Simulation summary

DFT-PBEsol run on SrPt2GaAl intermetallic [No. 119] finished: energy of formation = -0.88 eV per atom
revTPSS run on titanium telluride (Ti5Te4) [No. 87], neutral vacancy on the Ti sublattice (12-fold site), 27-atom cell finished: density of states within about 0.4 eV of the Fermi level = 0.883 states/eV per atom
SCAN run on IrIn5 [I4/mcm], neutral B interstitial, 24-atom cell finished: density of states within about 0.4 eV of the Fermi level = 0.254 states/eV per atom
DFT-PBEsol run on tantalum telluride (TaTe4) [No. 124] finished: computed band gap = 0.00 eV [observed: band gap 0 eV (metallic, no gap)]
DFT (LDA) run on TiCo intermetallic [No. 63], (001) surface plane, 4.0 Å film finished: density of states within about 0.2 eV of the Fermi level = 1.042 states/eV per atom
AM05 run on W2MoCo3 intermetallic [No. 25], (110) surface plane, 8.5 Å film finished: density of states within about 0.2 eV of the Fermi level = 1.291 states/eV per atom
HISS run on barium copper phosphide (BaCu8P4) [No. 2] finished: density of states within about 0.4 eV of the Fermi level = 0.219 states/eV per atom
mBEEF run on K2ScRuO6 [Fm-3m], Ba substituting for K, 1 in 8 finished: density of states within about 0.4 eV of the Fermi level = 0.472 states/eV per atom
SOGGA run on calcium palladium antimonide (Ca2Pd3Sb) [No. 194], substitutional In impurity at the Sb site, 1 in 6 (remark: doubtful: it includes the strain energy of another functional's geometry) finished: substitution energy = 0.74 eV
PBEsol+DMFT run on YRuO3 [Pnma], (100) surface, 8.7 Å film finished: largest lasting moment of a d shell in the paramagnet = 0.796 μB, largest instantaneous moment of a d shell = 1.496 μB
DFT-HSE06 run on gold niobium telluride (Au3NbTe4) [No. 215], substitutional Se impurity at the Te site, 1 in 16 (remark: doubtful: it includes the strain energy of another functional's geometry) finished: substitution energy = -0.18 eV
rMS-RPBEl run on BaCuSi [P4/nmm], neutral Si vacancy, 24-atom cell, from the pure elements (remark: doubtful: it includes the strain energy of another functional's geometry) finished: defect formation energy = 1.25 eV
HISS run on TaAu5 [C2/m] finished: computed band gap = 0.00 eV
DFT-HSE06 run on Cd2SnZn2Te5 [Cm], neutral Te vacancy (next to 2 Zn), 30-atom cell finished: computed widest gap near the Fermi level = 1.056 eV, computed gap between filled and empty levels = 1.056 eV
HISS run on silver molybdenum oxide (Ag2Mo2O7) [No. 2] (remark: doubtful: the cell isn't fully relaxed) finished: computed widest gap near the Fermi level = 4.157 eV, computed gap between filled and empty levels = 4.157 eV [observed: band gap 2.63 eV (diffuse reflectance)]
DFT-HSE06 run on MgTiAuAg intermetallic [No. 216], (110) surface plane, 9.1 Å film finished: work function = 4.17 eV
DFT-HSE06 run on FePt3Ni4 intermetallic [No. 71], (010) surface plane, 9.4 Å film finished: work function = 4.53 eV
HSEsol run on Zr2Ni2Ag intermetallic [No. 127], substitutional Co impurity at the Ni site, 1 in 12 finished: density of states within about 0.4 eV of the Fermi level = 0.559 states/eV per atom
DFT-r2SCAN run on Y5Sn3 intermetallic [No. 140], (100) surface plane, 11.9 Å film finished: surface energy = 1.14 J/m²
sX-LDA run on AgP3O8 [No. 12], substitutional Cd impurity at the Ag site, 1 in 4 finished: computed widest gap near the Fermi level = 3.743 eV, computed gap between filled and empty levels = 0.863 eV, net spin moment of the cell = 1 μB, largest spin moment on one atom = 0.418 μB
HSE06+D3(BJ) run on hafnium vanadium tin sulfide (Hf2VSnS8) [No. 10] finished: largest spin moment on one atom = 1.084 μB
r2SCAN+rVV10 run on SrBiSe2F, substitutional Ti impurity at the Bi site in a sheet, 1 in 4 finished: computed gap between filled and empty levels = 0.000 eV
PBEsol+DMFT run on magnesium nickel arsenide (MgNi2As) [No. 63] finished: largest lasting moment of a d shell in the paramagnet = 0.046 μB, largest instantaneous moment of a d shell = 0.952 μB, mass enhancement of the quasiparticles = 1.274
DFT-HSE06 run on CaTaNO2 [No. 140], (100) surface plane, 8.1 Å film finished: computed smallest direct gap = 2.864 eV [observed: bulk CaTaNO2 (perovskite, Pnma): optical gap 2.4 eV (powder, from absorption onset wavelength, diffuse reflectance)]